Simulation summary

## Mg4Se3Te5Zn4 (Pm, no. 6)
PBE results
volume: 29.4 Å³ per atom

## Au2Ag (P-3m1)
PBEsol results
volume: 16.8 Å³ per atom

## Co3Pd2 (I4/mmm, no. 139)
PBEsol results
volume: 12.2 Å³ per atom

## 1T-S2Sn
PET-MAD-S 1.6+D3(BJ) (machine-learned potential) results
volume: 22.9 Å³ per atom

## L10 PdPt (P4/mmm)
PET-OMat-S (machine-learned potential) results
volume: 15.4 Å³ per atom

## NiPtSi2 (Pmn21, no. 31)
PET-OMat-S (machine-learned potential) results
volume: 13.8 Å³ per atom

## Al4S2SeTe (Pm, no. 6)
SevenNet-l3i5 (machine-learned potential) results
volume: 26.6 Å³ per atom

## PtS2Se2Zr (Pm, no. 6)
rev-vdW-DF2 results
volume: 21.8 Å³ per atom

## BiO2ScSe (Cmcm, no. 63)
PBEsol results
volume: 16.6 Å³ per atom

## Al4AsP3 (P-43m, no. 215)
rev-vdW-DF2 results
volume: 21.4 Å³ per atom

## BiSbSeTe2 (R3m, no. 160)
PET-MAD-S 1.6+D3(BJ) (machine-learned potential) results
volume: 31.7 Å³ per atom

## Se2V (P-3m1, no. 164)
PBE+D3(BJ) results
volume: 18.8 Å³ per atom

## Al4P2S3 (P-6m2, no. 187)
PBE results
volume: 19.1 Å³ per atom

## CdNi2O4 (I41/amd, no. 141)
PBE results
volume: 11.3 Å³ per atom

## As2Ga2In3P3 (Cm, no. 8)
PBE results
volume: 25.4 Å³ per atom

## CdO6Sn2Zn (R3, no. 146)
PBE+D3(BJ) results
volume: 12.6 Å³ per atom

## Al2GaO6Sc (R3, no. 146)
SevenNet-l3i5 (machine-learned potential) results
volume: 9.7 Å³ per atom

## Au (Fm-3m, no. 225)
PBEsol results
volume: 17.1 Å³ per atom
measured: volume 16.88 Å³/atom (293 K, diffraction)

## θ-Al2O3
PBE results
volume: 9.7 Å³ per atom
measured: volume 9.37 Å³/atom (diffraction)

## GeMg4N8SiSn2 (P1, no. 1)
PET-OMat-S (machine-learned potential) results
volume: 12.9 Å³ per atom

## AgF2 (P21/c, no. 14)
PBE+D3(BJ) results
volume: 15.3 Å³ per atom
measured: AgF2 (Pbca): volume 13.80 Å³/atom (diffraction)

## AlFeLuO4 (Cm, no. 8)
MACE-MPA-0 (machine-learned potential) results
volume: 12.2 Å³ per atom

## Cd3O4Zn (P-43m, no. 215)
PBE results
volume: 15.6 Å³ per atom

## ZnCdS2 (Cm)
PBE results
volume: 23.0 Å³ per atom

## NbO4Ru (Cmmm, no. 65)
PBEsol results
volume: 11.0 Å³ per atom

## AuCl (I41/amd, no. 141)
PBE+D3(BJ) results
volume: 24.7 Å³ per atom

## GaInO4Zn (R3m, no. 160)
PBEsol results
volume: 11.7 Å³ per atom

## AgAu11In2Sn2 (I4/mmm)
PET-MAD-S 1.6 (machine-learned potential) results
volume: 18.9 Å³ per atom

## CdCl2HgS4Sb2 (Pmn21, no. 31)
PET-OMat-S+D3(BJ) (machine-learned potential) results
volume: 23.2 Å³ per atom

## BaSrLiReO6 (F-43m)
SevenNet-l3i5 (machine-learned potential) results
volume: 13.3 Å³ per atom

## hcp Ir (P63/mmc)
PET-OMat-S (machine-learned potential) results
volume: 14.6 Å³ per atom
measured: Ir (Fm-3m): volume 14.15 Å³/atom (diffraction)

## AlInP2 (Cm, no. 8)
PBE results
volume: 23.5 Å³ per atom